Simulation summary

MnPtPdNi [Pmmm] by PET-OMat-S (machine-learned potential) → lowest optical-branch frequency at the BZ center (negative for an imaginary mode) 119.7 1/cm
MoN [P6$_3$/mmc], -0.8% uniaxial strain along [0001] by GGA-PBEsol → mean transverse normal strain 0.205 %
TaWS$_2$Se$_2$ [P3m1] by DFT-LDA → heat of formation -0.93 eV atom⁻¹
Ge$_2$SbGaTe$_5$ [P3m1], +2% biaxial strain in the (0001) plane by rev-vdW-DF2 (remark: doubtful) → D(E) averaged from about 0.2 eV below to about 0.2 eV above E$_F$ 0.244 states/eV per atom
Li2TiWO6 [R3], -1.5% uniaxial strain along [0001] by PET-OMAD-S (machine-learned potential) → strain energy per atom 1.404 meV/atom, tension-positive uniaxial stress -3.018 GPa
β-WB [Cmcm], +1.5% uniaxial strain along [001] by rev-vdW-DF2 → D(E) averaged from about 0.2 eV below to about 0.2 eV above E$_F$ 0.393 states/eV per atom, mean Fermi speed 6.696 10⁵ m/s
ZrSiC$_2$ [R3m], +2.25% uniaxial strain along [0001], other dimensions held by r²SCAN → computed band gap 1.21 eV
BeCd$_3$O$_4$ [I$\bar{4}$2m] by GGA-PBEsol → heat of formation -1.41 eV atom⁻¹
2H-MoTe2 [P63/mmc], at 0.5 GPa by DFT-LDA → harmonic average of the effective mass of holes over crystal directions 1.299 m_0
SnCdO$_2$ [P4mm], at 4 GPa by GLLB-SC → computed direct band gap 1.624 eV
rock-salt VC [Fm$\bar{3}$m], at 10 GPa by PET-MAD-S 1.6 (machine-learned potential) → V/N 8.6 Å³/atom [observed: VC (Fm-3m) at ambient pressure: volume = 9.14 Å³/atom (diffraction)]
CrP [F-43m] by GGA-PBEsol → computed band gap 0.00 eV
δ-Al$_3$Ni$_2$ by MACE-MPA-0 (machine-learned potential) → heat of formation -0.61 eV atom⁻¹ [observed: formation enthalpy = -282.4 kJ/mol (hexagonal, 298 K)]
ordered Mo$_3$Ga$_{0.5}$Al$_{0.5}$ [Pm$\bar{3}$] by PET-OMat-S (machine-learned potential) → B$_0$ 214 GPa
SrPbTi$_2$O$_6$ [Cmcm] by GGA-PBE → ρ 6.545 g cm⁻³, ⟨d$_{NN}$⟩ 2.122 Å, lattice constant a 7.894 Å, lattice constant b 7.920 Å, lattice parameter c 7.898 Å, mean Pb-site bond distance (CN = 4) 2.698 Å
Ru$_3$Co [Pmm2], on the lattice of Ru3Pt by GGA-PBEsol → magnetic moment per atom 0.18 Bohr magnetons per atom
AlBN$_2$ [P3m1] by GGA-PBEsol (remark: doubtful) → D(E) averaged from about 0.4 eV below to about 0.4 eV above E$_F$ 0.241 states/eV per atom
Se [P3121], -2.25% biaxial strain in the (0001) plane by PBE+D3 → strain energy per atom 3.327 meV/atom, average in-plane stress (tensile positive) -0.663 GPa
CuAu-ordered In$_{0.5}$Ga$_{0.5}$Sb by GGA-PBE → computed band gap 0.00 eV [observed: In0.5Ga0.5Sb (alloy, F-43m): band gap = 0.34 eV]
Zn$_4$RhFeO$_7$ [P6$_3$/mmc] by r²SCAN → largest on-site spin moment 4.100 Bohr magnetons
AuCuSn$_2$ [P3m1], +2% uniaxial strain along [0001] by DFT-LDA → V/N 20.0 Å³/atom
TaNb$_2$P$_3$ [I4/mmm] by RPBE → D(E) averaged from about 0.2 eV below to about 0.2 eV above E$_F$ 0.767 states/eV per atom
NbSe2, sheet by revPBE → vacuum work function 5.44 eV
AcBr$_3$ [P6$_3$/m] by r²SCAN → computed band gap 4.62 eV
beta-Ge3N4 [P63/m], started as P63/m by PET-OMAD-S (machine-learned potential) → V/N 12.4 Å³/atom
InScB$_2$S$_6$ [R$\bar{3}$] by GGA-PBEsol → heat of formation -0.77 eV atom⁻¹
ordered Hf$_{0.5}$Zr$_{0.5}$SSe, two-dimensional (2D) nanosheet, +2% biaxial strain in its plane by GGA-PBE → electron affinity 5.18 eV
VMnP [P4/nmm] by AM05 → magnetic moment per atom 0.34 Bohr magnetons per atom
ordered Mg$_{0.375}$Cd$_{0.625}$S$_{0.875}$Se$_{0.125}$ [P3m1] by GGA-PBEsol → ρ 4.021 g cm⁻³, ⟨d$_{NN}$⟩ 2.488 Å, lattice constant a 4.103 Å, lattice parameter c 26.58 Å, mean Cd-site bond distance (CN = 4) 2.532 Å
Fe$_2$PtCo [I4/mmm] by PET-OMat-S (machine-learned potential) (remark: without LO-TO splitting) → highest-frequency Γ mode without LO–TO splitting 262 1/cm
ZnZrCSe [P3m1] by PET-OMAD-S+D3(BJ) (machine-learned potential) (remark: without LO-TO splitting) → highest-frequency Γ mode without LO–TO splitting 618 1/cm
PtRu$_2$GaAl$_2$ [Cmmm] by r²SCAN → density of states at the Fermi level 0.201 states/eV per atom